formula & symmetry & system & method & remark & result & experimental value \\
\hline
D019 Fe3Ge & - & - & r²SCAN & - & density of states within about 0.4 eV of the Fermi level 0.573 states/eV per atom; spin polarisation near the Fermi level -27.30 %; largest spin moment on one atom 2.636 μB & ordered moment = 2 μB (hexagonal kagome, Mn3Sn type, for Fe) \\
RuRhPt2Al4 & P4mm, #99 & neutral vacant Pt site (VPt) (next to 8 Al, 5 Pt and 1 Ru), periodic cell with 32 atoms & LDA & - & density of states within about 0.4 eV of the Fermi level 0.314 states/eV per atom & - \\
Ag3In4Sn & P3m1, #156 & - & GGA-PBEsol & doubtful & density of states within about 0.4 eV of the Fermi level 0.369 states/eV per atom & - \\
Ag3SbO4 & P-43n, #218 & - & LDA & - & density of states within about 0.4 eV of the Fermi level 0.414 states/eV per atom & - \\
Co7NiSiGe3 & Pm & Ga substituting for Ge (site 3 of 3), 1 in 6 & LDA & - & density of states within about 0.4 eV of the Fermi level 1.109 states/eV per atom; spin polarisation near the Fermi level -8.63 %; net spin moment of the cell 3.14 μB; largest spin moment on one atom 0.310 μB & - \\
La2CuGa4Al3 & P-4m2, #115 & - & GGA-PBEsol & doubtful: the average over energy may be far from the value at the Fermi level itself, and can even change the other way & density of states within about 0.4 eV of the Fermi level 0.318 states/eV per atom & - \\
NbWMo14 & P4/mmm, #123 & - & HSE03 & - & density of states within about 0.4 eV of the Fermi level 0.457 states/eV per atom & - \\
Mo3B2 & P4/mbm, #127 & S-on-B substitution (SB), 1 in every 12 substituted & GGA-PBEsol & - & density of states within about 0.4 eV of the Fermi level 0.558 states/eV per atom & - \\
4H(b)-TaSe2 & - & Cu-on-Ta substitution (CuTa) (site 2 of 2), 1 in every 12 substituted & HSE06+D3(BJ) & - & density of states within about 0.4 eV of the Fermi level 0.411 states/eV per atom & - \\
Ti4NiAgAl6 & Imm2, #44 & neutral vacant Al site (VAl) (site 3 of 6), periodic cell with 24 atoms & LDA & - & density of states within about 0.4 eV of the Fermi level 0.815 states/eV per atom & - \\
Pd3Cu5 & Cmmm, #65 & - & rSCAN & - & density of states within about 0.4 eV of the Fermi level 0.460 states/eV per atom & - \\
Ni3GeS2Se2 & C2, #5 & - & BEEF-vdW & - & density of states within about 0.4 eV of the Fermi level 0.795 states/eV per atom & - \\
HfZnAl2 & P4/mmm, #123 & - & r²SCAN & - & density of states within about 0.4 eV of the Fermi level 0.237 states/eV per atom & - \\
TaCr2 & Fd-3m & Na substituting for Cr, 1 in 16 & TM & - & density of states within about 0.4 eV of the Fermi level 0.806 states/eV per atom & - \\
ZrTiSe4 & P2/m & Bi substituting for Se (next to 2 Ti and 1 Zr), 12.5% Bi & vdW-DF3-opt2 & - & density of states within about 0.4 eV of the Fermi level 0.452 states/eV per atom & - \\
Y4Au3Zn & P4/mmm, #123 & neutral Au antisite on the Zn site (AuZn), periodic cell with 32 atoms & GGA-PBEsol & - & density of states within about 0.4 eV of the Fermi level 0.719 states/eV per atom & - \\
WPt12Cu3 & P4/mmm, #123 & - & r²SCAN & - & density of states within about 0.4 eV of the Fermi level 0.781 states/eV per atom & - \\
InCrFBr2 & P4/mmm, #123 & - & r2SCAN+rVV10 & - & density of states within about 0.4 eV of the Fermi level 0.142 states/eV per atom; spin polarisation near the Fermi level 98.44 %; largest spin moment on one atom 3.268 μB & - \\
Hf3AlN & Cmcm, #63 & W-on-Hf substitution (WHf) (15-fold site), 1 in every 18 substituted & GGA-PBEsol & - & density of states within about 0.4 eV of the Fermi level 0.472 states/eV per atom & - \\
Ba6PtNi & P-31c, #163 & - & r2SCAN+rVV10 & - & density of states within about 0.4 eV of the Fermi level 0.832 states/eV per atom & - \\
Cu3Au-type PtCu3 & - & As-on-Cu substitution (AsCu), 1 in every 24 substituted & HSE06 & - & density of states within about 0.4 eV of the Fermi level 0.202 states/eV per atom & - \\
MgNi2Si2 & I4/mmm, #139 & Ge-on-Si substitution (GeSi), 1 in every 10 substituted & GGA-PBEsol & - & density of states within about 0.4 eV of the Fermi level 0.482 states/eV per atom & - \\
PtCu3Al3 & R3m & Hg substituting for Al (next to 9 Al and 3 Pt), 1 in 12 & r2SCAN+SOC & - & density of states within about 0.4 eV of the Fermi level 0.334 states/eV per atom & - \\
Ni2Ge & P63/mmc & Cr substituting for Ge, 16.7% Cr & PBEsol+SOC & - & density of states within about 0.4 eV of the Fermi level 0.738 states/eV per atom; net spin moment of the cell 3.14 μB; largest spin moment on one atom 2.625 μB; largest orbital moment on one atom, in size 0.012 μB & - \\
Nb3GeC & Cmcm, #63 & - & r²SCAN & - & density of states within about 0.4 eV of the Fermi level 0.414 states/eV per atom & - \\
BaPt2Zn2 & I4/mmm, #139 & K-on-Ba substitution (KBa), 1 in every 5 substituted & r2SCAN+SOC & - & density of states within about 0.4 eV of the Fermi level 0.355 states/eV per atom & - \\
Y5ScNi2Zn4 & C2/m & - & GGA-PBEsol & - & density of states within about 0.4 eV of the Fermi level 0.707 states/eV per atom; shear modulus (Hill average) 37.31 GPa; Young's modulus (Hill average) 96.27 GPa; highest zone-centre vibration of the computed cell 213.3 cm⁻¹; Poisson's ratio (Hill average) 0.290; longitudinal speed of sound in a polycrystal 4.588 km/s & - \\
Pt3Ge2 & Cmcm & Sc substituting for Pt (10-fold site), 1 in 18 & HISS & - & density of states within about 0.4 eV of the Fermi level 0.273 states/eV per atom & - \\
L12 VIr3 & - & Pd-on-vanadium substitution (Pd(V)), 1 in every 8 substituted & LDA & - & density of states within about 0.4 eV of the Fermi level 0.762 states/eV per atom & - \\
PtPdSn4 & P4/mmm, #123 & Au-on-Pt substitution (AuPt), 1 in every 4 substituted & HSEsol & - & density of states within about 0.4 eV of the Fermi level 0.310 states/eV per atom & - \\
Hf4TaSSe9 & P1, #1 & - & r²SCAN & - & density of states within about 0.4 eV of the Fermi level 0.251 states/eV per atom & - \\
VW & Fd-3m, #227 & neutral interstitial C atom (C(i)), periodic cell with 32 atoms & HSE06 & - & density of states within about 0.4 eV of the Fermi level 0.679 states/eV per atom & - \\